Computed values

G0W0 with spin-orbit coupling gives Al2InN3 in Cmc2_1 a calculated band-gap energy of 3.96 eV.

DFT-HSE06 predicts that thortveitite-type dicalcium diarsenate has a calculated band-gap energy of 5.71 eV.

DFT-HSE06 predicts that Sc2GeS in I4_1/amd has a calculated band-gap energy of 0.00 eV.

DD-r2SCANH with spin-orbit coupling gives MgGa2SiN4 in I-42m a calculated band-gap energy of 4.98 eV.

DFT-HSE06 gives V4SrO10 in P-1 a calculated band-gap energy of 2.08 eV.

When PbTe (Fm-3m) is measured, the band gap is 0.19 eV (rock salt, 4 K, earlier experiment). r2SCAN+rVV10 predicts that rock-salt lead monotelluride in Fm-3m has a calculated band-gap energy of 1.02 eV.

DD-r2SCANH with spin-orbit coupling predicts that scheelite-type rubidium perrhenate has a calculated band-gap energy of 7.99 eV.

Experiment gives YPtSb (F-43m) a band gap of 0.16 eV (high-temperature resistivity). HSEsol predicts that YPtSb in F-43m has a calculated band-gap energy of 0.89 eV.